crystal	space group	case	experiment	theory	remark	result
CdGeO3 ilmenite	R-3	-	-	PET-OMat-S (machine-learned potential)	-	directionally averaged lattice thermal conductivity κ<sub>L</sub> at 300 K 6.072 W/mK; phonon thermal conductivity κ<sub>ph</sub> in the plane normal to c at 300 K 6.489 W/mK; c-axis κ<sub>lat</sub> at 300 K 5.237 W/mK; orientation-averaged phonon thermal conductivity at 300 K for isotopically pure material 6.163 W/mK
rhombohedral In1 Na1 O2	R-3m	-0.5% [0001] uniaxial strain	-	PET-OMat-S (machine-learned potential)	-	directionally averaged lattice thermal conductivity κ<sub>L</sub> at 300 K 8.399 W/mK; phonon thermal conductivity κ<sub>ph</sub> in the plane normal to c at 300 K 10.69 W/mK; c-axis κ<sub>lat</sub> at 300 K 3.814 W/mK; orientation-averaged phonon thermal conductivity at 300 K for isotopically pure material 8.407 W/mK
As1 Ga1	-	at p = 1 GPa	As1 Ga1 (F-43m) at ambient pressure: thermal conductivity 46 W/(m K) (typical value)	PET-OMat-S+D3(BJ) (machine-learned potential)	-	directionally averaged lattice thermal conductivity κ<sub>L</sub> at 300 K 35.65 W/mK; orientation-averaged phonon thermal conductivity at 300 K for isotopically pure material 36.41 W/mK
rhombohedral Al1 As1 B1 N1	R3m	at p = 2 GPa	-	PET-OMat-S (machine-learned potential)	-	directionally averaged lattice thermal conductivity κ<sub>L</sub> at 300 K 126.4 W/mK; phonon thermal conductivity κ<sub>ph</sub> in the plane normal to c at 300 K 146.7 W/mK; c-axis κ<sub>lat</sub> at 300 K 85.94 W/mK; orientation-averaged phonon thermal conductivity at 300 K for isotopically pure material 127.7 W/mK
tetragonal PbTiO<sub>3</sub>	-	at p = 5 GPa	PbTiO3 (P4mm) at ambient pressure: thermal conductivity 2 W/(m K) (single crystal)	PET-OMat-S (machine-learned potential)	-	directionally averaged lattice thermal conductivity κ<sub>L</sub> at 300 K 4.556 W/mK; phonon thermal conductivity κ<sub>ph</sub> in the plane normal to c at 300 K 5.466 W/mK; c-axis κ<sub>lat</sub> at 300 K 2.738 W/mK; orientation-averaged phonon thermal conductivity at 300 K for isotopically pure material 4.567 W/mK
diamond (C)	-	at p = 20 GPa	C (diamond, Fd-3m) at ambient pressure: thermal conductivity 2000 W/(m K)	PET-OMAD-S (machine-learned potential)	-	directionally averaged lattice thermal conductivity κ<sub>L</sub> at 300 K 2390 W/mK; orientation-averaged phonon thermal conductivity at 300 K for isotopically pure material 3104 W/mK
MgAl<sub>2</sub>O<sub>4</sub> spinel	Fd-3m	at p = 3 GPa	MgAl2O4 (spinel, Fd-3m) at ambient pressure: thermal conductivity 0.15 W/(cm K) (single crystal, 298 K)	PET-OMAD-S (machine-learned potential)	-	directionally averaged lattice thermal conductivity κ<sub>L</sub> at 300 K 33.52 W/mK; orientation-averaged phonon thermal conductivity at 300 K for isotopically pure material 33.97 W/mK
zincblende BN	-	-	thermal conductivity 6 W/(cm K), or 600 W/(m K) (cubic, polycrystal)	PET-MAD-S 1.6 (machine-learned potential)	-	directionally averaged lattice thermal conductivity κ<sub>L</sub> at 300 K 826.6 W/mK; orientation-averaged phonon thermal conductivity at 300 K for isotopically pure material 1612 W/mK
zinc-blende BeS	F-43m	+1.6% uniaxial strain along [111]	-	PET-MAD-S 1.6 (machine-learned potential)	-	directionally averaged lattice thermal conductivity κ<sub>L</sub> at 300 K 144.3 W/mK; phonon thermal conductivity κ<sub>ph</sub> in the plane normal to c at 300 K 146.6 W/mK; c-axis κ<sub>lat</sub> at 300 K 139.9 W/mK; orientation-averaged phonon thermal conductivity at 300 K for isotopically pure material 155.2 W/mK
trigonal As2 Cd1 O6	P-31m	+0.75% [0001] uniaxial strain	-	PET-OMAD-S (machine-learned potential)	-	directionally averaged lattice thermal conductivity κ<sub>L</sub> at 300 K 9.155 W/mK; phonon thermal conductivity κ<sub>ph</sub> in the plane normal to c at 300 K 11.25 W/mK; c-axis κ<sub>lat</sub> at 300 K 4.970 W/mK; orientation-averaged phonon thermal conductivity at 300 K for isotopically pure material 9.264 W/mK
half-Heusler YNiSb	-	-	thermal conductivity 2.3 W/(m K) (300 K, lattice part)	PET-OMAD-S (machine-learned potential)	-	directionally averaged lattice thermal conductivity κ<sub>L</sub> at 300 K 8.286 W/mK; orientation-averaged phonon thermal conductivity at 300 K for isotopically pure material 8.480 W/mK
cubic Li1 P1 Zn1	F-43m	-	-	DFT (PBEsol)	doubtful	directionally averaged lattice thermal conductivity κ<sub>L</sub> at 300 K 9.683 W/mK; orientation-averaged phonon thermal conductivity at 300 K for isotopically pure material 9.893 W/mK
tetragonal Mg1 O2 Zn1	P4/mmm	-	-	DFT (PBEsol)	-	directionally averaged lattice thermal conductivity κ<sub>L</sub> at 300 K 16.81 W/mK; phonon thermal conductivity κ<sub>ph</sub> in the plane normal to c at 300 K 17.04 W/mK; c-axis κ<sub>lat</sub> at 300 K 16.36 W/mK; orientation-averaged phonon thermal conductivity at 300 K for isotopically pure material 17.23 W/mK
zincblende BAs	-	+3% (001) biaxial strain	unstrained BAs (F-43m): thermal conductivity 1320 W/(m K) (295 K); unstrained BAs (cubic, F-43m): thermal conductivity 1300 W/(m K); unstrained BAs (zincblende, F-43m): thermal conductivity 1300 W/(m K) (single crystal, 298 K)	PET-OMat-S+D3(BJ) (machine-learned potential)	-	directionally averaged lattice thermal conductivity κ<sub>L</sub> at 300 K 968.6 W/mK; phonon thermal conductivity κ<sub>ph</sub> in the plane normal to c at 300 K 989.0 W/mK; c-axis κ<sub>lat</sub> at 300 K 927.8 W/mK; orientation-averaged phonon thermal conductivity at 300 K for isotopically pure material 1089 W/mK
O3-NaScO<sub>2</sub>	R-3m	at p = 8 GPa	-	PET-OMat-S (machine-learned potential)	doubtful	directionally averaged lattice thermal conductivity κ<sub>L</sub> at 300 K 16.68 W/mK; phonon thermal conductivity κ<sub>ph</sub> in the plane normal to c at 300 K 20.66 W/mK; c-axis κ<sub>lat</sub> at 300 K 8.714 W/mK; orientation-averaged phonon thermal conductivity at 300 K for isotopically pure material 16.68 W/mK
hexagonal ZnTe	P6<sub>3</sub>mc	-1.2% (0001) biaxial strain	unstrained ZnTe (F-43m): thermal conductivity 0.18 W/(cm K), or 18 W/(m K) (300 K, lattice part)	PET-MAD-S 1.6 (machine-learned potential)	-	directionally averaged lattice thermal conductivity κ<sub>L</sub> at 300 K 28.86 W/mK; phonon thermal conductivity κ<sub>ph</sub> in the plane normal to c at 300 K 28.69 W/mK; c-axis κ<sub>lat</sub> at 300 K 29.18 W/mK; orientation-averaged phonon thermal conductivity at 300 K for isotopically pure material 30.25 W/mK
cubic Be1 Te1	F-43m	-	-	DFT (PBEsol)	-	directionally averaged lattice thermal conductivity κ<sub>L</sub> at 300 K 84.58 W/mK; orientation-averaged phonon thermal conductivity at 300 K for isotopically pure material 172.7 W/mK
tetragonal Hg1 Mg1 S2	P-4m2	+2% (001) biaxial strain	-	PET-OMat-S (machine-learned potential)	-	directionally averaged lattice thermal conductivity κ<sub>L</sub> at 300 K 2.554 W/mK; phonon thermal conductivity κ<sub>ph</sub> in the plane normal to c at 300 K 3.159 W/mK; c-axis κ<sub>lat</sub> at 300 K 1.346 W/mK; orientation-averaged phonon thermal conductivity at 300 K for isotopically pure material 2.592 W/mK
marcasite-type OsP2	Pnnm	-	-	PET-OMAD-S (machine-learned potential)	-	directionally averaged lattice thermal conductivity κ<sub>L</sub> at 300 K 35.57 W/mK; orientation-averaged phonon thermal conductivity at 300 K for isotopically pure material 36.19 W/mK
zinc-blende SiGe	F-43m	at 2 GPa	-	DFT (PBEsol)	-	directionally averaged lattice thermal conductivity κ<sub>L</sub> at 300 K 104.4 W/mK
trigonal La1 O3 Y1	P3m1	at p = 3 GPa	-	PET-MAD-S 1.6 (machine-learned potential)	-	directionally averaged lattice thermal conductivity κ<sub>L</sub> at 300 K 4.369 W/mK; phonon thermal conductivity κ<sub>ph</sub> in the plane normal to c at 300 K 4.492 W/mK; c-axis κ<sub>lat</sub> at 300 K 4.122 W/mK; orientation-averaged phonon thermal conductivity at 300 K for isotopically pure material 4.370 W/mK
antiperovskite Sr<sub>3</sub>NBi	-	-	-	PET-MAD-S 1.6 (machine-learned potential)	-	directionally averaged lattice thermal conductivity κ<sub>L</sub> at 300 K 2.919 W/mK; orientation-averaged phonon thermal conductivity at 300 K for isotopically pure material 2.926 W/mK
zincblende BeSe	F-43m	-	-	DFT (PBEsol)	-	directionally averaged lattice thermal conductivity κ<sub>L</sub> at 300 K 111.0 W/mK; orientation-averaged phonon thermal conductivity at 300 K for isotopically pure material 268.3 W/mK
3R-CuAlO<sub>2</sub>	-	+1.5% [11-20] uniaxial strain	unstrained CuAlO2 (delafossite, R-3m): thermal conductivity 3.5 W/(m K) (298 K, bulk material), thermal conductivity 3.5 W/(m K) (298 K)	PET-OMAD-S (machine-learned potential)	-	directionally averaged lattice thermal conductivity κ<sub>L</sub> at 300 K 42.37 W/mK; phonon thermal conductivity κ<sub>ph</sub> in the plane normal to c at 300 K 38.88 W/mK; c-axis κ<sub>lat</sub> at 300 K 49.37 W/mK; orientation-averaged phonon thermal conductivity at 300 K for isotopically pure material 42.87 W/mK